With GFN1-xTB (tight binding), we obtain for a 2D sheet of ordered W$_{0.5}$Mo$_{0.5}$S$_{2}$ (ε$_{biax}$ = +0.75% in plane) a calculated minimum direct energy gap of 1.651 eV. With DFT-PBE, we obtain for KCu$_{2}$NbSe$_{4}$ (space group Ama2, no. 40) a calculated minimum direct energy gap of 1.460 eV. With HSE06@PBE, we obtain for NaLiNb$_{2}$O$_{6}$ (space group R3, no. 146) (under 12 GPa pressure) a calculated minimum direct energy gap of 5.334 eV. With DFT-PBEsol, we obtain for LaTa3O9 (space group C2/m) (+2% uniaxial strain along [010]) a calculated minimum direct energy gap of 2.396 eV. With HSE06@PBE, we obtain for ordered Hg$_{0.25}$Zn$_{0.75}$Te (space group Amm2, no. 38) a calculated minimum direct energy gap of 1.435 eV. Calculations on In2Al2As2SbP (space group Pm) (+2% biaxial strain in the (100) plane) with GW (G₀W₀@PBEsol) yield a calculated minimum direct energy gap of 0.770 eV. With PBE+D3(BJ), we obtain for a 2D sheet of As$_{2}$Te$_{3}$ a calculated minimum direct energy gap of 0.656 eV. With PBE0@PBE, we obtain for Ca3AsSb (space group Pm-3m) a calculated minimum direct energy gap of 1.627 eV. Calculations on a 2D sheet of MoTe$_{2}$ with PBE0@PBE yield a calculated minimum direct energy gap of 2.317 eV. With hybrid DFT (HSE06), we obtain for MoSTe (space group P-3m1) (-3% biaxial strain in the (0001) plane) a calculated minimum direct energy gap of 1.732 eV. Calculations on cubic AlCl6Cs2Na (space group Fm-3m) ((001) plane strained biaxially by -1%) with DFT-PBEsol yield a calculated minimum direct energy gap of 4.076 eV. With DFT (r2SCAN), we obtain for Y3C2Br (space group P-3m1) (-0.75% biaxial strain in the (0001) plane) a calculated minimum direct energy gap of 0.366 eV. With DFT-PBEsol, we obtain for MgCd$_{2}$SeTe$_{2}$ (space group P3m1, no. 156) ([1$\bar{1}$00] axis strained uniaxially by -0.8%) a calculated minimum direct energy gap of 0.792 eV. When Ga0.25Al0.75N (alloy, P63mc) is measured, the band gap is 5.2 eV (film, doped, 295 K, photoluminescence). With DFT-PBEsol, we obtain for ordered Ga$_{0.25}$Al$_{0.75}$N (space group Cm, no. 8) (+2.4% (001) biaxial strain) a calculated minimum direct energy gap of 3.082 eV. With optB88-vdW, we obtain for MoSSe (space group P-6m2) a calculated minimum direct energy gap of 0.622 eV. In experiments on Ba2YNbO6 (Fm-3m), the band gap is 3.8 eV (powder, diffuse reflectance). Calculations on Ba2YNbO6 (space group Fm-3m) with GW (G₀W₀@PBE) yield a calculated minimum direct energy gap of 4.379 eV.